First-principles data

| formula | space group | case | functional | remark | result | measured |
|---|---|---|---|---|---|---|
| LaRuIrAsP | C222₁ | - | r2SCAN+SOC | - | D(E) averaged from about 0.4 eV below to about 0.4 eV above EF 0.465 states/eV per atom | - |
| SnTiSe₄ | P-42c | - | PBEsol | - | D(E) averaged from about 0.4 eV below to about 0.4 eV above EF 0.258 states/eV per atom | - |
| Nb₃Si₅C₈ | P3m1 | at 6 GPa | PBEsol | - | D(E) averaged from about 0.4 eV below to about 0.4 eV above EF 0.350 states/eV per atom | - |
| TaCoSe₅ | Cmcm | on the lattice of TaCoTe5 | optB88-vdW | doubtful: the cells may be in different spin or electronic states, so their differences needn't come from the stated change | D(E) averaged from about 0.4 eV below to about 0.4 eV above EF 0.629 states/eV per atom | - |
| LaFe2Ga | P63/mmc | spins ferromagnetic | PBEsol | - | D(E) averaged from about 0.4 eV below to about 0.4 eV above EF 0.978 states/eV per atom; spin polarization near the Fermi level -5.14 %; largest atomic spin magnetic moment 1.196 μB | - |
| Nb₂V₂Pt | Pm | Pm order with 52% unlike pairs | AM05 | - | D(E) averaged from about 0.4 eV below to about 0.4 eV above EF 1.131 states/eV per atom | - |
| Lu₆TaO₁₂ | R-3 | -3% biaxial strain in the (0001) plane | r2SCAN | - | D(E) averaged from about 0.4 eV below to about 0.4 eV above EF 0.422 states/eV per atom; mean in-plane normal stress in the tension-positive convention -11.85 GPa | - |
| Lu3TiO | P4/mmm | on the lattice of Gd3TiO | HSE06 | - | D(E) averaged from about 0.4 eV below to about 0.4 eV above EF 0.591 states/eV per atom; spin polarization near the Fermi level -40.10 %; largest atomic spin magnetic moment 1.953 μB | - |
| Sr2PdLiAs2 | Pmmn | - | PBEsol | - | D(E) averaged from about 0.4 eV below to about 0.4 eV above EF 0.348 states/eV per atom | - |
| wolframite-type FeWO₄ | - | +0.75% biaxial strain in the (001) plane | optB88-vdW | - | D(E) averaged from about 0.4 eV below to about 0.4 eV above EF 0.502 states/eV per atom; spin polarization near the Fermi level -99.76 %; largest atomic spin magnetic moment 3.566 μB; energy difference ΔE with respect to the unstrained lattice 0.944 meV per atom; mean in-plane normal stress in the tension-positive convention 2.061 GPa | unstrained FeWO4 (P2/c): ordered moment = 4.75 μB (for Fe, 30 K, neutron powder diffraction) |
| Ca3SnNb2O9 | P-3m1 | - | PBEsol+SOC | - | D(E) averaged from about 0.4 eV below to about 0.4 eV above EF 0.263 states/eV per atom | - |
| Sn₆Ge₅Si | P3m1 | - | r2SCAN+rVV10 | - | D(E) averaged from about 0.4 eV below to about 0.4 eV above EF 0.156 states/eV per atom | - |
| SrFeCr₂O₈ | P-3m1 | +2% uniaxial strain along [11-20], other dimensions held | mTASK | - | D(E) averaged from about 0.4 eV below to about 0.4 eV above EF 0.268 states/eV per atom; spin polarization near the Fermi level -99.96 %; largest atomic spin magnetic moment 4.130 μB | - |
| BeTl₂PbTe₄ | Fmm2 | on the lattice of BeTl2GeTe4 | LDA | - | D(E) averaged from about 0.4 eV below to about 0.4 eV above EF 0.368 states/eV per atom | - |
| α-V₃S | - | - | r2SCAN | - | D(E) averaged from about 0.4 eV below to about 0.4 eV above EF 0.768 states/eV per atom | - |
| MnRhO4 | P21 | - | rVV10 | - | D(E) averaged from about 0.4 eV below to about 0.4 eV above EF 0.500 states/eV per atom; spin polarization near the Fermi level 42.77 %; largest atomic spin magnetic moment 2.537 μB | - |
| Hf2Te | C2/m | +3% biaxial strain in the (001) plane, other dimensions held | PBEsol | - | D(E) averaged from about 0.4 eV below to about 0.4 eV above EF 0.755 states/eV per atom; energy difference ΔE with respect to the unstrained lattice 24.23 meV per atom; mean in-plane normal stress in the tension-positive convention 5.293 GPa | - |
| La2CuP2O | C2/m | -1.5% biaxial strain in the (001) plane, other dimensions held | PBEsol | - | D(E) averaged from about 0.4 eV below to about 0.4 eV above EF 0.136 states/eV per atom; energy difference ΔE with respect to the unstrained lattice 7.638 meV per atom; mean in-plane normal stress in the tension-positive convention -4.189 GPa | - |
| Ni₆InGaN | I-4m2 | - | SCAN+rVV10 | - | D(E) averaged from about 0.4 eV below to about 0.4 eV above EF 0.594 states/eV per atom | - |
| BaCu₄Se₃ | Cmcm | +1.5% biaxial strain in the (100) plane | BEEF-vdW | - | D(E) averaged from about 0.4 eV below to about 0.4 eV above EF 0.071 states/eV per atom | - |
| ordered V₆WSi₀.₅Ge₀.₅ | Fm-3 | - | vdW-DF2 | - | D(E) averaged from about 0.4 eV below to about 0.4 eV above EF 1.087 states/eV per atom | - |
| W2V2STe7 | P3m1 | -2% biaxial strain in the (0001) plane | TM | - | D(E) averaged from about 0.4 eV below to about 0.4 eV above EF 0.417 states/eV per atom; spin polarization near the Fermi level -3.23 %; largest atomic spin magnetic moment 0.860 μB | - |
| HfPtCuIn | P4₂/mmc | - | r2SCAN | - | D(E) averaged from about 0.4 eV below to about 0.4 eV above EF 0.459 states/eV per atom; energy relative to the ordered F-43m structure 152.0 meV per atom | - |
| SnIr₃O₈ | Immm | - | PBEsol | - | D(E) averaged from about 0.4 eV below to about 0.4 eV above EF 0.449 states/eV per atom | - |
| Ti₄Ru₂NiAl₉ | P4mm | +2% uniaxial strain along [001] | HSE06 | - | D(E) averaged from about 0.4 eV below to about 0.4 eV above EF 0.489 states/eV per atom; energy difference ΔE with respect to the unstrained lattice 2.355 meV per atom; uniaxial stress (tension positive) 2.537 GPa | - |
| θ-MnN | I4/mmm | - | LDA | - | D(E) averaged from about 0.4 eV below to about 0.4 eV above EF 0.543 states/eV per atom; largest atomic spin magnetic moment 2.953 μB | MnN (theta-MnN, tetragonally distorted NaCl type, I4/mmm): ordered moment = 3.3 μB (for Mn, 300 K, neutron powder diffraction) |
| TiRu₆Al₅ | Cmmm | - | optPBE-vdW | - | D(E) averaged from about 0.4 eV below to about 0.4 eV above EF 0.766 states/eV per atom | - |
| FeZn₆ | Fm-3m | spins ferromagnetic | r2SCAN | - | D(E) averaged from about 0.4 eV below to about 0.4 eV above EF 0.332 states/eV per atom; largest atomic spin magnetic moment 2.107 μB | - |
| Ru₂Ag₂Co | R3m | spins parallel | PBEsol | - | D(E) averaged from about 0.4 eV below to about 0.4 eV above EF 0.951 states/eV per atom; spin polarization near the Fermi level -18.89 %; largest atomic spin magnetic moment 1.503 μB | - |
| ScPd₂Ni | P4/mmm | spins alternating (001) planes | BEEF-vdW | - | D(E) averaged from about 0.4 eV below to about 0.4 eV above EF 0.890 states/eV per atom; largest atomic spin magnetic moment 0.000 μB | - |
| Pt3AuPd2Cu6 | I4mm | +3% biaxial strain in the (100) plane, other dimensions held | r2SCAN | doubtful: the average over energy may be far from the value at the Fermi level itself, and can even change the other way | D(E) averaged from about 0.4 eV below to about 0.4 eV above EF 0.745 states/eV per atom | - |
| IrCo5Al6 | Cmmm | - | BEEF-vdW | - | D(E) averaged from about 0.4 eV below to about 0.4 eV above EF 0.476 states/eV per atom | - |